First-principles data

According to a Pourbaix diagram (r²SCAN, with tabulated energies of ions and oxides), double perovskite Ba2InSbO6 (pH: 7) has a thermodynamic driving force for aqueous decomposition at pH 7 and a potential of 1.23 V of 0.21 eV atom⁻¹, a fraction of non-O, non-H atoms dissolved or released as gas at pH 7 and 1.23 V of 50 % and a Pilling–Bedworth ratio for the O-containing solids formed at pH 7 and 1.23 V of 0.5.

According to a Pourbaix diagram (r²SCAN, with tabulated energies of ions and oxides), Lu3AlO6 in R-3 (pH: 7) has a thermodynamic driving force for aqueous decomposition at pH 7 and a potential of 1.23 V of 0.15 eV atom⁻¹, a fraction of non-O, non-H atoms dissolved or released as gas at pH 7 and 1.23 V of 75 % and a Pilling–Bedworth ratio for the O-containing solids formed at pH 7 and 1.23 V of 0.4.